When ScTlS2 (scandium thallium sulfide) (P63/mmc) is calculated with PBEsol, the mean atomic volume is 22.2 Å³ per atom.
When MnBiInTe4 (R3m) is calculated with PBE+D3(BJ), the mean atomic volume is 29.2 Å³ per atom.
When CoPtNi intermetallic (P3m1) is calculated with EAM (force field), the mean atomic volume is 12.2 Å³ per atom.
When InCu3O2 (indium copper oxide) (R-3m) is calculated with PBE, the mean atomic volume is 16.6 Å³ per atom.
We ran MACE-MPA-0 (machine-learned potential) on GaBP2 (R3m) and found that its mean atomic volume is 15.8 Å³ per atom.
We ran PBEsol on ordered RbAg4Te1.5Se1.5 (Pmm2) and found that its mean atomic volume is 25.1 Å³ per atom.
We ran SevenNet-0 (machine-learned potential) on Hf3O8 (Cmmm) and found that its mean atomic volume is 14.1 Å³ per atom.
As measured, Ba2SnO4 (I4/mmm) has a volume of 16.17 Å³/atom (diffraction). We ran rigid-ion Morse (force field) on Ruddlesden-Popper barium orthostannate (I4/mmm) and found that its mean atomic volume is 16.4 Å³ per atom.